Computed values

SnInCa (space group P6_3/mmc), under 1 GPa by HISS => theoretical VBM–CBM gap 0.00 eV
CoSr2SbO6 (space group I4/m), with the lattice vectors of Sr2CoBiO6 by PBEsol+DMFT => theoretical VBM–CBM gap 2.54 eV
Ni2Mg2Si3 (space group C2/m), under 8 GPa by SCAN => theoretical VBM–CBM gap 0.00 eV
carbon dioxide (space group P4_2/mnm), under 4 GPa by hybrid DFT (HSE06) => theoretical VBM–CBM gap 8.41 eV
MnC18N5H16O4 (space group P-1), uniaxially strained by +4.5% along [001], zero transverse strain by GW (G0W0 from r²SCAN) => theoretical VBM–CBM gap 3.41 eV
zinc oxide (space group Pm-3m) by hybrid DFT (HSE06) (remark: doubtful) => theoretical VBM–CBM gap 0.80 eV [observed: ZnO (wurtzite, P63mc): band gap = 3.37 eV]
Ga7N5P2 (space group I-4m2), +1% strain applied along the [001] axis by DFT (r2SCAN) => theoretical VBM–CBM gap 0.00 eV
calcium orthostannate (space group Pbam), (001) in-plane biaxial strain of +1.5% by DFT (r2SCAN) => theoretical VBM–CBM gap 3.40 eV [observed: unstrained Ca2SnO4 (Pbam): band gap = 5.05 eV]
Cr2B (space group Fddd), +4.5% uniaxial strain along [100] by hybrid DFT (HSE06) => theoretical VBM–CBM gap 0.00 eV [observed: unstrained Cr2B (Fddd): band gap = 0 eV (a metal, no gap)]
FeCrNa6Si2C2O14 (space group Pm), shear strain of +1.5% between the [010] and [100] directions by MN12-SX (remark: not the ground state) => theoretical VBM–CBM gap 4.21 eV
Al2In4P5As (space group P3m1), (0001) in-plane biaxial strain of -1.6% by DFT (r2SCAN) => theoretical VBM–CBM gap 1.20 eV
GaAlSb2 (space group P-4m2), P-4m2 order with 67% unlike pairs by r²SCANh => theoretical VBM–CBM gap 1.15 eV
ZnCoBa2N (space group P4/mmm) by hybrid DFT (HSE06) => theoretical VBM–CBM gap 0.00 eV
PbRbK3P2 (space group R3m) by hybrid DFT (HSE06) => theoretical VBM–CBM gap 0.00 eV
Al6Ir3Co3Ta4 (space group Fmm2), Fmm2 atomic arrangement with 75% mixed pairs by optB88-vdW => theoretical VBM–CBM gap 0.00 eV
InGa3N2As2 (space group R3m), at 12 GPa by WC => theoretical VBM–CBM gap 0.00 eV